Calculated properties

With GGA-PBEsol, we obtain for orthorhombic Zr3NiGe2Si2 (Pmm2, no. 25) a cell volume per atom of 16.8 Å^3/atom.
With HSE06+D3(BJ), we obtain for C18H16N2O4 (P-1) (at 4.5 GPa) an effective mass of electrons of 2.29 m₀.
Calculations on tetragonal La3Mg4Lu (P4/mmm, no. 123) (biaxially strained by +0.75% in the (001) plane) with r²SCAN yield a cell volume per atom of 30.1 Å^3/atom.
Calculations on tetragonal Sr2Mo2NO5 (P4/mmm, no. 123) with r²SCAN yield a lattice parameter a of 3.959 angstrom, a length of lattice vector c of 7.966 angstrom, a density of 6.134 g/cm3 and a mean NN distance of 2.132 angstrom.
With r²SCAN, we obtain for monoclinic AgAuPbO2 (C2/c, no. 15) a lattice parameter a of 8.510 angstrom, a b of 9.083 angstrom, a length of lattice vector c of 6.210 angstrom, a density of 10.09 g/cm3, a mean NN distance of 2.102 angstrom and an interaxial angle β in the conventional cell of 131.7 °.
Calculations on trigonal Hf3Ta2WN6 (P3m1, no. 156) with r²SCAN (remark: doubtful: two programs disagree under PBEsol) yield a R(589 nm) of 40.19 %, an extinction coefficient at 589 nm of 1.967 and an extinction coefficient at 193 nm of 1.558.
With GGA-PBEsol, we obtain for monoclinic Ru6CuRhAl16 (C2/m, no. 12) (biaxially strained by +2% in the (001) plane) an average DOS within approximately ±0.4 eV of the Fermi level of 0.281 states/eV per atom, a strain energy of 7.994 meV/atom and a mean in-plane stress σ∥ (positive = tensile) of 4.602 GPa.
Calculations on hexagonal GdAgIn (P-62m, no. 189) with GGA-PBEsol yield a cell volume per atom of 22.9 Å^3/atom.
With r²SCAN+rVV10, we obtain for monoclinic CuAgC8N6 (Cm, no. 8) a calculated min. direct gap of 3.059 eV.
With HSEsol, we obtain for monoclinic Ti2WAl2 (C2/m, no. 12) (biaxially strained by -1.2% in the (001) plane) a cell volume per atom of 15.3 Å^3/atom.
With r²SCAN, we obtain for tetragonal SrEuAu4Sn4 (P4mm, no. 99) a ΔHf of -0.59 eV/atom.
Calculations on Ta2V3N5 (P-6m2) with r²SCAN yield an average DOS within approximately ±0.2 eV of the Fermi level of 0.078 states/eV per atom.
With r²SCAN, we obtain for orthorhombic Ti3Co5 (Cmmm, no. 65) (+1% [001] uniaxial strain) a total magnetic moment per atom of 0.26 μB/atom.
Calculations on triclinic TeSeO4 (P-1, no. 2) with PBEsol+D3(BJ) yield an effective mass of electrons of 0.69 m₀.
Calculations on monoclinic Li2HfSSe2 (C2/m, no. 12) with r²SCAN yield a ΔHf of -1.52 eV/atom.
With r²SCAN, we obtain for orthorhombic CrWN2 (Pmm2, no. 25) (biaxially strained by -0.8% in the (001) plane) a calculated band gap Eg of 0.00 eV.
With r²SCAN, we obtain for monoclinic Ag4Hf2Se5S (Pm, no. 6) a calculated min. direct gap of 1.043 eV.
With r²SCAN, we obtain for HfZrW2Si4 (Pmmm) an average DOS within approximately ±0.2 eV of the Fermi level of 0.530 states/eV per atom.
When unstrained SiO2 (hexagonal, P3121) is measured, the band gap is 8.9 eV (direct). With PBEsol0, we obtain for SiO2 (P21/c) (-3% biaxial strain in the (001) plane, other dimensions held) a calculated band gap Eg of 8.34 eV.
Calculations on cubic TiFeNiAl (F-43m, no. 216) with r²SCAN (remark: doubtful) yield a G_VRH of 100.5 GPa, a VRH Young's modulus of 252.3 GPa, a single-crystal elastic constant C11 of 272.9 GPa, a single-crystal elastic constant C12 of 120.3 GPa, a single-crystal elastic constant C44 of 121.0 GPa and a maximum local spin moment of 1.176 Bohr magnetons.
With SG4, we obtain for rhombohedral HgCdSTe (R3m, no. 160) (biaxially strained by +2% in the (0001) plane) a lowest zone-center optical phonon frequency (negative if imaginary) of 21.62 1/cm.
Calculations on tetragonal Fe2AlSe2 (I4/mmm, no. 139) with GGA-PBEsol yield a ΔHf of -0.04 eV/atom.
Calculations on trigonal Ca3Cu2Zn2P4 (P-3m1, no. 164) with HSE yield a calculated band gap Eg of 0.66 eV.
Calculations on SiGeO4 (I-4) (+1.8% shear strain between [100] and [001]) with HSEsol yield a calculated min. direct gap of 6.781 eV.
Calculations on tetragonal Pt3In (I4/mmm, no. 139) (+0.8% [110] uniaxial strain) with SevenNet-0 (machine-learned potential) (remark: doubtful: it relaxed to a cell whose proportions differ from the given one's by over 8%) yield a strain energy of 0.473 meV/atom and an applied uniaxial stress (σ > 0 for tension) of 1.100 GPa.
With PET-OMAD-S (machine-learned potential), we obtain for rhombohedral Ga7P2As4Sb (R3m, no. 160) a lowest zone-center optical phonon frequency (negative if imaginary) of 31.38 1/cm.
With r²SCAN, we obtain for CsLaPb2O6 (P4/mmm) a density of 8.297 g/cm3, a mean NN distance of 2.307 angstrom, a lattice parameter a of 4.260 angstrom, a length of lattice vector c of 8.625 angstrom and a mean bond length between the Pb site and its 6 nearest neighbours of 2.169 angstrom.
With GGA-PBEsol, we obtain for monoclinic In3AsS3 (Cm, no. 8) (under biaxial strain of -2.25% in the (010) plane, other dimensions fixed) a calculated min. direct gap of 0.455 eV.
Calculations on tetragonal CsCd4Bi3 (P4/mmm, no. 123) with TPSS yield a R(589 nm) of 52.59 %, a refractive index at 589 nm of 3.843, an extinction coefficient at 589 nm of 2.995, a refractive index at 193 nm of 0.533 and an extinction coefficient at 193 nm of 1.597.
Experiment gives NbSi2 (P6422) a shear modulus of 153.2 GPa (single crystal, resonant ultrasound spectroscopy), a Young's modulus of 362.8 GPa (single crystal, resonant ultrasound spectroscopy), a C11 of 380.2 GPa (single crystal, resonant ultrasound spectroscopy), a C12 of 75.9 GPa (single crystal, resonant ultrasound spectroscopy) and a C13 of 88.3 GPa (single crystal, resonant ultrasound spectroscopy). Calculations on C40 niobium disilicide with GGA-PBEsol yield an average DOS within approximately ±0.2 eV of the Fermi level of 0.391 states/eV per atom, a G_VRH of 149.5 GPa, a VRH Young's modulus of 354.4 GPa, a single-crystal elastic constant C11 of 373.7 GPa, a single-crystal elastic constant C12 of 75.75 GPa and a single-crystal elastic constant C13 of 82.81 GPa.
With MS0, we obtain for LaCuSb2O7Cl (P4/mmm) (at 6 GPa) (remark: doubtful: the run may have ended in a false, metastable or unconverged electronic or spin state) a total magnetic moment per atom of 0.00 μB/atom.
Calculations on Mo3Pd (Pm-3n) with r²SCAN yield a cell volume per atom of 15.4 Å^3/atom.